Cs2PdH4 (P42/mnm); r²SCAN; volume: 25 Å³/atom
Li2TiN2 (P-3m1); MACE-MPA-0 (machine-learned potential); volume: 9 Å³/atom
CaMn2P2 (#164), uniaxial strain ε = +1.5% along [0001]; r²SCAN; volume: 18 Å³/atom
HgTe (#216), under biaxial strain of -2.4% in the (001) plane; LAK; volume: 37 Å³/atom; vs measured: unstrained HgTe (F-43m): volume 33.85 Å³/atom (diffraction)
ScAlN2 (#166), uniaxial strain ε = -0.8% along [11-20]; WC; volume: 10 Å³/atom
TaGe2 (#70); CHGNet 0.3.0 (machine-learned potential); volume: 16 Å³/atom; vs measured: TaGe2 (P6222): volume 15.79 Å³/atom (diffraction)
Ti5Au (#65); HSE; volume: 17 Å³/atom
NbVW2 (P4/mmm); HSE; volume: 15 Å³/atom
CoPSe (P213); r²SCAN; volume: 15 Å³/atom
Ag2CuSiTe4 (#121), uniaxial strain ε = +1% along [001]; GGA-PBEsol; volume: 28 Å³/atom
SnGe2C (R3m), at 6 GPa; HSEsol; volume: 18 Å³/atom
CaMg3P2N6 (#1); r²SCAN; volume: 12 Å³/atom